Calculated properties

Compound; Space group; System; expt.; Method; Remark; Result
LaPtAsO6; P312; -; -; LDA; -; "min. optical phonon freq. at Γ (imag. as negative) 123.3 1/cm; mean electronic dielectric constant ε_∞ 5.052; static refractive index n(0) averaged over directions 2.248; optical birefringence (extraordinary minus ordinary) -0.241"
CsLaTl2I6; R3, no. 146; cell parameters taken from RbLaTl2I6; -; HSE06; -; calculated bandgap energy 3.82 eV
TlRbSe; F-43m, no. 216; -; -; PBEsol; -; cell volume per atom 37.7 A^3/atom
LuPd4In; F-43m; -; -; SevenNet-0 (machine-learned potential); -; min. optical phonon freq. at Γ (imag. as negative) -53.36 1/cm
Al3InS6; Cm, no. 8; (001) in-plane biaxial strain of +3%; -; CAM-B3LYP; -; calculated direct gap E_g,dir 6.407 eV
Au2In; I4/mmm, no. 139; cell parameters taken from Au2Al; -; PBEsol; -; calculated bandgap energy 0.00 eV
Ti4RhCu3; P4mm, no. 99; -; -; r2SCAN; -; "density ρ 7.012 g/cc; mean nearest-neighbour distance 2.573 Å; lattice constant a 4.373 Å; unit-cell edge length c 6.007 Å; average distance from the Rh site to its 14 nearest neighbors 2.801 Å"
CuP; Cmcm, no. 63; cell parameters taken from RuP; -; r2SCAN; -; calculated bandgap energy 0.00 eV
K2HfF4BrCl; Cm, no. 8; -; -; PBEsol; -; calculated bandgap energy 5.26 eV
CsRbCaCl4; I4mm; -; -; PET-OMat-S (machine-learned potential); -; bulk elastic modulus 18 GPa
TiIrCu; Cmcm, no. 63; cell parameters taken from ZrIrCu; -; HSEsol+SOC; -; near-Fermi-level density of states (DOS, window half-width ≈ 0.2 eV) 0.521 states/eV per atom
Mg5Ag; R32, no. 155; cell parameters taken from Mg5In; -; HSE06; -; calculated bandgap energy 0.00 eV
WMoPt2; Pmmm, no. 47; -; -; vdW-DF2; -; "near-Fermi-level density of states (DOS, window half-width ≈ 0.2 eV) 0.930 states/eV per atom; average Fermi velocity 3.341 10⁵ m/s; free-carrier plasma energy averaged over all directions 5.342 eV; orientation-averaged ρλ product 9.005 10⁻¹⁶ Ω m²"
SiTe; F-43m, no. 216; -; -; rev-vdW-DF2; -; cell volume per atom 34.9 A^3/atom
Ta2Nb2AsN3; Pmm2; -1.6% biaxial strain in the (001) plane; -; r2SCAN; -; "maximum first-shell bond length around nitrogen 2.310 Å; perpendicular strain ε_⊥ along the (001) normal 1.083 %"
CrB-type TiB; -; -; TiB (Pnma): volume 10.67 Å³/atom (diffraction); PBEsol; -; cell volume per atom 10.4 A^3/atom
AuGa5; P-62m, no. 189; -; -; PET-OMat-S (machine-learned potential); -; min. optical phonon freq. at Γ (imag. as negative) -25.59 1/cm
Zn5S3Te2; C2, no. 5; -; -; r²SCAN+SOC; -; calculated bandgap energy 1.94 eV
Mg3Ga2O6; R3m, no. 160; -; -; r²SCANh; -; calculated direct gap E_g,dir 4.199 eV
CaS2; Cmcm, no. 63; -; -; HISS; -; calculated bandgap energy 2.13 eV
InSb; -; +1.2% axial strain in the [001] direction; unstrained InSb (zinc blende, F-43m): highest zone-centre phonon 180 cm⁻¹ (Raman spectroscopy); PBEsol; without LO-TO splitting; ω_max(Γ) 173 1/cm
LiIn3Sb2Te2; P-4m2, no. 115; -; -; optB86b-vdW; -; ΔH_f -0.32 eV atom⁻¹
NbAu2; I4/mmm, no. 139; -; -; r²SCAN+rVV10; -; "near-Fermi-level density of states (DOS, window half-width ≈ 0.2 eV) 0.632 states/eV per atom; average Fermi velocity 3.907 10⁵ m/s"
InAl2N3; P3m1, no. 156; at 1.5 gigapascals; -; DSH; -; calculated bandgap energy 2.71 eV
montroydite (HgO); Pnma; +2.25% shear strain between [100] and [001]; -; HSE06+D3; doubtful: two programs disagree under rVV10; calculated direct gap E_g,dir 3.029 eV
MgCd3O4; P-43m; +0.75% uniaxial strain along [110]; -; r2SCAN; without LO-TO splitting; ω_max(Γ) 503 1/cm
Hf2InC; R-3m, no. 166; -; Hf2InC (P63/mmc): resistivity 20 μΩ cm (polycrystal, 295 K), resistivity 19 μΩ cm (300 K); r2SCAN; -; "phonon-induced electrical resistivity parallel to the basal plane at 300 K 9.158 μΩ·cm; phonon-induced electrical resistivity in the c direction at 300 K 44.28 μΩ·cm; electron-phonon coupling constant λ 0.192; mean free path l_e of conduction electrons at 300 K 16.42 nm"
CsNdO2; R-3m, no. 166; at 8 gigapascals; -; r2SCAN; without LO-TO splitting; ω_max(Γ) 470 1/cm
MgSc2Ru; P4/mmm, no. 123; -; -; SCAN; -; "near-Fermi-level density of states (DOS, window half-width ≈ 0.2 eV) 0.481 states/eV per atom; average Fermi velocity 3.839 10⁵ m/s"
SrLaPt2Ge6; Amm2, no. 38; -; -; r2SCAN; -; "near-Fermi-level density of states (DOS, window half-width ≈ 0.2 eV) 0.310 states/eV per atom; isotropic shear modulus μ (Hill approximation) 42.79 GPa; Hill-averaged Young's modulus 111.9 GPa; ν_VRH 0.308; speed of sound (longitudinal, polycrystalline) 4.243 km/s; aggregate shear-wave velocity V_S 2.237 km/s"
AgBi3O6; P2/m, no. 10; -; -; HSE03; -; calculated direct gap E_g,dir 1.488 eV
TiSnPtS6; R3, no. 146; -; -; HSEsol+SOC; -; calculated bandgap energy 1.36 eV